{"formula": "Fe3V(PO4)4", "sg": "Pm, no. 6", "xc": "HSE06", "maximum magnitude of the atomic-sphere moment μ(Fe) [μ_B]": 4.01, "maximum magnitude of the atomic-sphere moment μ(V) [μ_B]": 1.50}
{"formula": "fluorite-type CoF2", "xc": "HSE06", "maximum magnitude of the atomic-sphere moment μ(Co) [μ_B]": 2.72, "lab value": "CoF2 (rutile, P42/mnm): ordered moment = 2.57 μB (powder, for Co, neutron diffraction)"}
{"formula": "SrAmVO4", "sg": "I4mm, no. 107", "xc": "HSE06", "maximum magnitude of the atomic-sphere moment μ(Am) [μ_B]": 5.48, "maximum magnitude of the atomic-sphere moment μ(V) [μ_B]": 1.43}
{"formula": "K3Mn2Cl7", "sg": "I4/mmm", "xc": "HSE06", "maximum magnitude of the atomic-sphere moment μ(Mn) [μ_B]": 4.43}
{"formula": "CuCr2PaO8", "sg": "I-4m2, no. 119", "xc": "HSE06", "maximum magnitude of the atomic-sphere moment μ(Cr) [μ_B]": 1.48}
{"formula": "CsMn2PuBr8", "sg": "R-3", "xc": "HSE06", "maximum magnitude of the atomic-sphere moment μ(Pu) [μ_B]": 4.81, "maximum magnitude of the atomic-sphere moment μ(Mn) [μ_B]": 4.37}
{"formula": "sarcopside Fe3(PO4)2", "sg": "P21/c, no. 14", "xc": "HSE06", "maximum magnitude of the atomic-sphere moment μ(Fe) [μ_B]": 3.50}
{"formula": "Ba2CoSbO6", "sg": "I4/mmm, no. 139", "xc": "HSE06", "maximum magnitude of the atomic-sphere moment μ(Co) [μ_B]": 3.02, "maximum magnitude of the atomic-sphere moment μ(O) [μ_B]": 0.17}
{"formula": "Cu2ZnTeO6", "sg": "C2/c, no. 15", "xc": "HSE06", "maximum magnitude of the atomic-sphere moment μ(Cu) [μ_B]": 0.74}
{"formula": "LaZnNiFeO6", "sg": "Cm", "xc": "HSE06", "maximum magnitude of the atomic-sphere moment μ(Fe) [μ_B]": 3.09, "maximum magnitude of the atomic-sphere moment μ(Ni) [μ_B]": 1.50}
{"formula": "FrFe2Br8", "sg": "C2/m, no. 12", "xc": "HSE06", "maximum magnitude of the atomic-sphere moment μ(Fe) [μ_B]": 3.88, "maximum magnitude of the atomic-sphere moment μ(Br) [μ_B]": 0.15}
{"formula": "Ca2MnGaO5", "sg": "Ima2", "xc": "HSE06", "maximum magnitude of the atomic-sphere moment μ(Mn) [μ_B]": 3.31}